DFT results

[MEAM (force field)] Mn2FeCo9 (space group P4/mmm): Hill shear modulus = 76.02 GPa, isotropic Young's modulus in the Voigt–Reuss–Hill (VRH) scheme = 202.0 GPa, single-crystal elastic constant C11 = 264.8 GPa, single-crystal elastic constant C12 = 165.2 GPa, single-crystal elastic constant C13 = 161.3 GPa, single-crystal elastic constant C33 = 264.4 GPa
[HSE06@PBE] Zr3HfO8 (space group Pmm2, no. 25), ε_[001] = +1%, uniaxial: computed E_gap = 6.2 eV
[PBE+D3(BJ)] HfTiSe2Te2 (space group P3m1, no. 156), -0.5% isotropic strain within the (0001) plane: computed E_gap = 0.0 eV
[PET-MAD-S 1.6 (machine-learned potential)] AgCu2AuSn2 (space group I4mm, no. 107), -1% isotropic strain within the (100) plane: V/N = 18 Å3/atom
[PBEsol] Ba2ZrPbO6 (space group I4/m, no. 87) (remark: without LO-TO splitting): highest optical phonon frequency at Γ = 719 cm⁻¹
[HSE06@PBE] α-SnS (space group Pnma), +1.2% biaxial strain in the (100) plane: computed lowest direct bandgap = 1.607 eV [observed: unstrained SnS (alpha-SnS, orthorhombic Pnma): smallest direct gap 1.3 eV (single crystal, 300 K, spectroscopic ellipsometry)]
[HSEsol] calcite-type scandium borate: computed E_gap = 6.3 eV
[LDA] Mg3Cu2O5 (space group R-3m, no. 166): density of electronic states g(E) within roughly 0.2 eV on either side of the Fermi level = 1.198 states/eV per atom, highest spin magnetic moment among all atomic sites = 0.000 μ_B